First-principles data

formula & symmetry & case & theory & remark & magnetization M [μB per atom] & expt. \\
\hline
TiRu6Ge6 & P6/mmm & on the lattice of TiCo6Ge6 & r²SCAN+rVV10 & - & 0.11 & - \\
trigonal Bi₂MnSr₃O₉ & P3̄m1, #164 & - & HSEsol & - & 0.22 & - \\
orthorhombic NiCoFe₂B₄ & Amm2, #38 & +1% (010) biaxial strain & DFT-r2SCAN & - & 0.23 & - \\
monoclinic Ni₄CuCo₃ & Cm, #8 & - & DFT-HSE06 & - & 1.14 & - \\
monoclinic RuCa₂AsO₆ & C2/m, #12 & - & MS-PBEl & - & 0.10 & - \\
orthorhombic Ru₅Co₂Fe & Cmmm, #65 & - & DFT-PBEsol & not the ground state & 0.16 & - \\
tetragonal Pt₆CrAs & P4/mmm, #123 & - & DFT (LDA) & - & 0.44 & - \\
tetragonal Pt₂Co & I4/mmm, #139 & +1% (001) biaxial strain & DFT-r2SCAN & - & 0.92 & - \\
trigonal PdCo & P3m1, #156 & - & DFT-r2SCAN & - & 1.14 & PdCo (Fm-3m): saturation moment per atom 1.16 μB (extrapolated to 0 K and infinite field, magnetic induction) \\
tetragonal Pt₃Co & P4/nmm, #129 & with the lattice vectors of CoMn₃ & DFT-HSE06 & - & 0.50 & unstrained Co0.25Pt0.75 (Pm-3m): saturation moment per atom 0.61 μB \\
rhombohedral FeTlCl₆ & R3̄, #148 & - & MS0 & - & 0.62 & - \\
cubic CmPt₂ & Fd3̄m, #227 & at 12 GPa & DFT-PBEsol & - & 2.30 & - \\
trigonal Ga₂Fe₂Se₅ & P3̄m1, #164 & - & DFT-HSE06 & not the ground state & 0.89 & - \\
Zr2FeNi9 & P4/mmm & - & DFT-r2SCAN & - & 0.44 & - \\
monoclinic Pt₃Co₇Fe₂ & Cm, #8 & with the lattice vectors of Fe₂Co₇Ni₃ & BEEF-vdW & - & 1.40 & - \\
tetragonal iron(II) oxide (FeO) & I4/mmm, #139 & - & DFT-r2SCAN & not the ground state & 0.00 & - \\
orthorhombic rubidium ferrate (Rb₂FeO₄) & Cmcm, #63 & ferromagnetically ordered & DFT-PBEsol & - & 0.29 & - \\
tetragonal NiCs₂Br₅ & P4/mmm, #123 & - & DFT-HSE06 & - & 0.00 & - \\
L12 FeNi₃ & Pm3̄m, #221 & +4.5% (111) biaxial strain & rMS-RPBEl & - & 1.30 & unstrained FeNi3 (Cu3Au type, Pm-3m): saturation moment per atom 1.2 μB (0 K, ordered state) \\
Be5Fe & F-43m & +1.5% uniaxial strain along [001] & DFT-PBEsol & - & 0.23 & - \\
triclinic FeCuCl₃I & P1, #1 & - & DFT-r2SCAN & not the ground state & 0.83 & - \\
Fe2Ru9Cu & P4/mmm & - & DFT-PBEsol & - & 0.09 & - \\
cubic GaAl₃Ru₄Mn₄Nb₄ & P4̄3m, #215 & - & DFT-r2SCAN & - & 0.25 & - \\
monoclinic PtNi & P2/m, #10 & uniaxial [001] strain of +3% & DFT-PBEsol & - & 0.50 & unstrained Ni0.5Pt0.5 (alloy, Fm-3m): saturation moment per atom 0.22 μB (average moment per atom) \\